Crystal, Symmetry, System, Functional, Result, measured
La2MgO4, Cmce, -, r²SCAN, average volume per atom 13.7 Å³/atom, -
Ir2MnSi, Fm-3m, -, PBE, formation enthalpy -0.34 eV per atom, -
Y5Pt2In4, Pbam, -, r²SCAN, average volume per atom 24.4 Å³/atom, -
Au4TeI2, C2/m, -, r²SCAN+D4, average volume per atom 31.4 Å³/atom, -
double perovskite Cs2AgAsCl6, -, -, r²SCAN, average volume per atom 28.4 Å³/atom, -
ScNiBe2, Cmcm, -, PBE, bulk elastic modulus 84 GPa, -
PdCl2, R-3m, -, HSE06, calculated band gap E_g 2.31 eV, -
Ti3Pt4Sb4, I-42m, -, r²SCAN, ρ 9.98 g/cm³; formation energy ΔE_cp relative to the most competing phases -139 meV per atom; E_coh 5.14 eV per atom, -
Na2MoO3(SeO3), P213, -, r²SCAN+U, average volume per atom 14.3 Å³/atom, volume = 14.69 Å³/atom (diffraction)
ZnBe2MoN4, Pmn21, -, r²SCAN, ρ 4.95 g/cm³; E_coh 4.93 eV per atom, -
Mg5Tl, Cm, -, r²SCAN, formation enthalpy 0.01 eV per atom, -
RhNbO4, Cmm2, -, r²SCAN, average volume per atom 11.2 Å³/atom, -
KFe4As4, Cmmm, -, r²SCAN+rVV10, formation enthalpy -0.16 eV per atom, -
ordered B2Te0.5Se2.5, P1, -, r²SCAN+rVV10, formation enthalpy -0.03 eV per atom, -
K2Fe2PdO5, Imma, -, r²SCAN, ρ 3.61 g/cm³; formation energy ΔE_cp relative to the most competing phases 56 meV per atom; E_coh 4.44 eV per atom, -
Ba3Lu2Hf3O12, R3, -, HSE06, average volume per atom 14.4 Å³/atom, -
Gd6PdGa3, C2/m, -, r²SCAN, formation enthalpy -0.57 eV per atom, -
belloite (Cu(OH)Cl), -, -, a test of r²SCAN+rVV10's magnetic order (no splitting calculated), average altermagnetic spin splitting (HSE06) 0.000 eV, -
NaRhHg3, Pm-3m, -, r²SCAN, net magnetic moment μ 0.00 μB/atom, -
Pb3WO6, R3m, no spin, r²SCAN, ρ 8.55 g/cm³; E_coh 5.01 eV per atom, -
Cs2NiCl5, P4/mmm, -, r²SCAN, formation enthalpy -1.59 eV per atom, -
perovskite NaSbO3, Pnma, -, derived from G0W0 from HSE06, E_g(G0W0) − E_g(HSE06) 1.11 eV, -
Ba2MnRhO6, C2/m, -, r²SCAN+U, average volume per atom 14.3 Å³/atom, -
Tl2CrBr4, Cmce, -, r²SCAN+U, largest local moment 3.60 μ_B; magnetic polarization J 0.20 T; energy of the lowest non-ferromagnetic order relative to the ferromagnetic state 1 meV per magnetic atom, -